Simulation summary

evGW0@PBEsol gives AlSiP (P3m1) (-4.5% axial strain along [0001] at fixed cross-section) a calculated lowest direct band-gap energy E_dir of 2.237 eV.
MS0 gives SrCaF₄ (I4₁/amd) a calculated lowest direct band-gap energy E_dir of 7.689 eV.
HSE gives RbKNaP (P6₃mc) a calculated lowest direct band-gap energy E_dir of 0.875 eV.
HSE03 predicts that CdGaSbS (R3m) ((112̄0) in-plane biaxial strain of -2.4%) has a calculated lowest direct band-gap energy E_dir of 0.703 eV.
DD-RSH-CAM+SOC predicts that Sr₂Au₂AsPO₈ (Amm2) has a calculated lowest direct band-gap energy E_dir of 5.147 eV.
HSE predicts that In₂GaAl₃As₆ (P3m1) has a calculated lowest direct band-gap energy E_dir of 1.100 eV.
TASK gives SrCu₂SiTe₄ (I222) a calculated lowest direct band-gap energy E_dir of 0.273 eV.
Experimentally, unstrained CuInS2 (chalcopyrite, I-42d) has a band gap of 1.5 eV (298 K). r²SCAN gives CuAu-ordered CuInS2 (P-4m2) (+3% biaxial strain in the (100) plane, other dimensions held) (remark: doubtful: the gap is so narrow that the bands may be crossed or inverted) a calculated lowest direct band-gap energy E_dir of 0.095 eV.
evGW0@r²SCAN predicts that ScAgO2 (P63/mmc) has a calculated lowest direct band-gap energy E_dir of 4.436 eV.
HSE06+D3(BJ) predicts that ZnSbS₃ (C2/m) (remark: doubtful: it relaxed to a cell whose proportions differ from the given one's by over 8%) has a calculated lowest direct band-gap energy E_dir of 1.374 eV and a directionally averaged hole effective mass (harmonic mean) of 0.585 m_e.
TPSSh gives ScAgTe2 (R3m) a calculated lowest direct band-gap energy E_dir of 1.617 eV.
HSE gives In₃Al₃NP₅ (P3m1) (ε_[11̄00] = +0.5%, uniaxial) a calculated lowest direct band-gap energy E_dir of 0.289 eV, an energy relative to the unstrained structure of 0.230 meV/atom and a tension-positive uniaxial stress of 0.657 GPa.
r²SCAN0 gives Hg₃Mg₃S₅Te (P3m1) a calculated lowest direct band-gap energy E_dir of 0.964 eV.
HSE gives CsRbCaCl₄ (I4mm) a calculated lowest direct band-gap energy E_dir of 6.425 eV.
HSE12s predicts that Li2ZrCl6 (R-3) has a calculated lowest direct band-gap energy E_dir of 5.243 eV.
As measured, Zn0.75Mg0.25S (alloy, P63mc) has a band gap of 3.95 eV (film, 300 K, optical transmission). vdW-DF3-opt2 predicts that MgZn₃S₄ (R3m) (cell parameters taken from MgZn₃Se₄) has a calculated lowest direct band-gap energy E_dir of 1.511 eV.